Calculated properties

We ran PET-OMat-S (machine-learned potential) on Pb$_2$SnS$_2$Se [No. 139] (remark: without LO-TO splitting) and found that its maximum zone-center phonon frequency (no LO-TO splitting) is 161 1/cm. We ran PBE on Ta [Im-3m] (-1% biaxial strain in the (001) plane) and found that its product of resistivity and electron mean free path in the ab plane is 4.202 10⁻¹⁶ Ω m², its ρ × λ parallel to the c axis is 4.385 10⁻¹⁶ Ω m², its E$_{strain}$ is 2.335 meV/atom and its mean in-plane stress (negative in compression) is -2.223 GPa. When ScAlN$_2$ [No. 166] is calculated with r²SCAN+rVV10, the harmonic mean of the directional hole effective masses is 0.473 m_e. We ran PBEsol on rock-salt MgSe [Fm-3m] and found that its calculated minimum vertical band gap is 2.503 eV. Experiment gives MgSe (zincblende, F-43m) a band gap of 4.0 eV. We ran PBE on NbVIr$_6$ [No. 225] and found that its mean density of states in a window of roughly ±0.4 eV centred on E$_F$ is 0.585 states/eV per atom, its Hill shear modulus is 212.6 GPa, its Young's modulus E in the Hill approximation is 521.8 GPa, its ω$_{max}$(Γ) of the simulation cell is 217.2 1/cm, its NbIr$_3$–VIr$_3$ mixing energy (Pm$\bar{3}$m endmembers as reference) is 17.52 meV/atom and its ν$_H$ is 0.227. We ran PBEsol on LaAuGe [No. 186] (+1.5% biaxial strain in the (0001) plane, other dimensions held) (remark: doubtful) and found that its mean density of states in a window of roughly ±0.2 eV centred on E$_F$ is 0.139 states/eV per atom. When Ir$_2$P [No. 225] is calculated with PET-OMAD-S (machine-learned potential), the bulk modulus B$_0$ is 290 GPa. In the lab, it shows a bulk modulus of 306 GPa (cubic anti-fluorite (CaF2-type), 300 K, synchrotron powder XRD in diamond anvil cell). When Cs2ICl [P4/mmm] is calculated with LDA, the V/N is 38 Å³/atom. When rock-salt CaS [No. 225] (+1.2% uniaxial strain along [001]) is calculated with PBE, the harmonic mean of the directional hole effective masses is 0.501 m_e, the E$_{strain}$ is 1.150 meV/atom and the uniaxial stress (+ tensile, − compressive) is 1.312 GPa. We ran HSE06@PBE on alpha-LiAlO2 [R-3m] (+1.6% biaxial strain in the (11-20) plane, other dimensions held) and found that its calculated electronic band gap is 7.9 eV. We ran PET-MAD-S 1.6 (machine-learned potential) on GaScInN$_3$ [No. 107] and found that its minimum optical phonon frequency ω$_{min}$ at the Γ point (imaginary modes negative) is -124.9 1/cm. We ran rigid-ion Morse (force field) on SnSiO$_4$ [No. 82] (-3.6% uniaxial strain along [001], other dimensions held) and found that its uniaxial stress (+ tensile, − compressive) is -2.523 GPa.